1. α-NaOH: rev-vdW-DF2 ΔEf -1.39 eV per atom [measured: formation enthalpy -425.61 kJ/mol (298.15 K)]
2. Cs3InAs2 (Ibam): HSE theoretical E_gap 1.18 eV
3. AcPaO4 (Pmmn): r²SCAN atomic volume 14.9 Å³ per atom
4. Re2OBr4Cl2 (C2/m): r2SCAN+rVV10 theoretical E_gap 0.40 eV
5. Sr5Ta4O15 (P-3c1): HSE atomic volume 13.3 Å³ per atom
6. SiC (Cmc2_1): GGA-PBE density 3.12 g/cm³, decomposition energy ΔEd (compound minus competing phases) 44 meV per atom, E_coh per atom 6.37 eV per atom [measured: SiC (phase not stated): cohesive energy 1230 kJ/mol (298 K, enthalpy of atomization at 25 C); SiC (α, P63mc): density 3.2 g/cm³ (ceramic, sintered)]
7. Li5GaSe4 (P-42m): HSEsol atomic volume 21.2 Å³ per atom
8. MnHg8O (C2/m): r²SCAN magnetic moment per atom 0.00 Bohr magnetons per atom
9. ordered PdBr0.4Cl1.6 (Cm): r2SCAN+rVV10 density 4.64 g/cm³, E_coh per atom 3.00 eV per atom
10. PtSnBr6 (R3): r2SCAN+rVV10 density 5.39 g/cm³, decomposition energy ΔEd (compound minus competing phases) 53 meV per atom, E_coh per atom 2.83 eV per atom
11. LiFe5O8 (P1): r²SCAN density 3.72 g/cm³, decomposition energy ΔEd (compound minus competing phases) 123 meV per atom, E_coh per atom 5.05 eV per atom [measured: Li0.5Fe2.5O4 (P4332): density 4.75 g/cm³ (ordered structure, x-ray)]
12. Ca2Fe2O5 (Ima2): GGA-PBE atomic volume 12.6 Å³ per atom [measured: Ca2Fe2O5 (Pnma): volume 12.46 Å³/atom (300 K, diffraction)]
13. Sc5Ni4Cd (P4/mmm): r²SCAN magnetic moment per atom 0.00 Bohr magnetons per atom
14. covellite CuS (P6_3/mmc): r²SCAN atomic volume 16.8 Å³ per atom [measured: volume 16.97 Å³/atom (diffraction)]
15. BaMnSiO4 (P6_3): GGA-PBE largest atom-resolved magnetic moment 3.81 μ_B, saturation magnetisation μ_0M_s 0.00 T, ferromagnetic stabilization energy relative to the lowest competing magnetic order -9 meV per magnetic atom
16. K3Mg4Se4Br3 (Cmc2_1): r2SCANh ΔEf -1.69 eV per atom
17. KNa2AuO2 (Pnnm): HSE theoretical E_gap 3.66 eV
18. La4Ag6O4Se5 (I4/mmm): r²SCAN magnetic moment per atom 0.00 Bohr magnetons per atom
19. Rb4CuO4 (C2/m): r²SCAN density 4.31 g/cm³, decomposition energy ΔEd (compound minus competing phases) 38 meV per atom, E_coh per atom 3.13 eV per atom
20. LaRuI (P-3m1): r2SCAN+rVV10 atomic volume 31.4 Å³ per atom
21. Rh3In2S2 shandite: r²SCAN ΔEf -0.62 eV per atom
22. P4O8 (C2/c): r2SCAN+rVV10 ΔEf -1.95 eV per atom
23. Ba2EuMg3Ag3 (Amm2): GGA-PBE ΔEf -0.24 eV per atom
24. Zr2TaAlB8 (P6/mmm): r²SCAN atomic volume 9.5 Å³ per atom
25. GdCrO4 (I41/a): r2SCAN+U ΔEf -2.74 eV per atom
26. LiNiF4 (P2_1/c), element: Li: r2SCAN+U E_hull after complete Li extraction 69 meV per atom
27. Mg4Co2SiO8 (I4/mmm): r2SCAN+U density 4.22 g/cm³
28. Cs3BiBr6 (I4/m): r²SCAN ε_elec from r2SCAN 3.04
29. MgAlCrO4 (Imma), double counting: following, kelvin: 1200: PBEsol+DMFT at 1200 K magnetic-ion PDOS normalized to the total DOS at the poorer DMFT gap edge (0 when the gap is absent or determined by a wide band) 82 %
30. Zr3B4 (Immm): r²SCAN theoretical E_gap 0.00 eV
31. Rb2TaSbO6 (C2/m): r²SCAN atomic volume 16.6 Å³ per atom
32. Lu2O2Se (P-3m1): r2SCAN+rVV10 ΔEf -3.40 eV per atom